CCl3F3Si (C2/m, no. 12), at 3 GPa | rVV10 | directionally averaged hole effective mass (harmonic mean): 1.988 m_e
C10H4N2S2 (P21/c, no. 14), +3% biaxial strain in the (010) plane, other dimensions held | r2SCAN+rVV10 | directionally averaged hole effective mass (harmonic mean): 2.892 m_e
SrCaTi4O10 (P1, no. 1) | WC (remark: doubtful) | directionally averaged hole effective mass (harmonic mean): 4.235 m_e
C14H12F12I2N2 (P-1, no. 2), at 4 GPa | r2SCAN+D3(BJ) (remark: doubtful) | directionally averaged hole effective mass (harmonic mean): 3.427 m_e
LaMnSbO6 (P312, no. 149) | HSE (remark: doubtful) | directionally averaged hole effective mass (harmonic mean): 3.036 m_e
carbon dioxide-III (Cmce, no. 64), +2.4% uniaxial strain along [100] | r2SCAN+D3(BJ) | directionally averaged hole effective mass (harmonic mean): 2.794 m_e | strain-induced change in total energy: -0.025 meV per atom | tension-positive uniaxial stress: 0.370 GPa
ordered Sn0.25Ge0.75O2 (C2/m, no. 12), +1% uniaxial strain along [100] | GLLB-SC | directionally averaged hole effective mass (harmonic mean): 1.479 m_e
C2HgN2 (I-42d, no. 122), +4.5% shear strain between [110] and [001] | rev-vdW-DF2 (remark: doubtful: it relaxed to a cell whose proportions differ from the given one's by over 8%) | directionally averaged hole effective mass (harmonic mean): 2.081 m_e | strain-induced change in total energy: 0.469 meV per atom | stress in shear: 0.171 GPa
MgCd5ZnTe7 (R3m, no. 160), +2% uniaxial strain along [11-20], other dimensions held | r²SCAN | directionally averaged hole effective mass (harmonic mean): 0.284 m_e | strain-induced change in total energy: 2.345 meV per atom | tension-positive uniaxial stress: 1.231 GPa
C16H11ClO (P1) | r2SCAN+D3(BJ) | directionally averaged hole effective mass (harmonic mean): 2.614 m_e
Rb2KNaCu2Sb2 (Pm, no. 6), on the lattice of Rb2KNaCu2As2 | GGA-PBEsol (remark: doubtful) | directionally averaged hole effective mass (harmonic mean): 1.359 m_e
Sn2GeZnO4 (Pm, no. 6) | GAM | directionally averaged hole effective mass (harmonic mean): 0.527 m_e
Ge2TiCl7F (Cm, no. 8) | r2SCAN+rVV10 (remark: doubtful) | directionally averaged hole effective mass (harmonic mean): 2.156 m_e
BaSrSbCl (R3m) | r2SCAN+rVV10+SOC | directionally averaged hole effective mass (harmonic mean): 0.561 m_e
Mn2GeCl6 (C2/m, no. 12), on the lattice of Mn2GeBr6 | HISS | directionally averaged hole effective mass (harmonic mean): 2.380 m_e | largest single-site spin moment (m_max): 4.674 μB
orthorhombic GeS (Pnma) | rev-vdW-DF2 | directionally averaged hole effective mass (harmonic mean): 0.447 m_e; vs expt.: hole mass 1.59 m_e (orthorhombic layered, along b, 77 K, ARPES)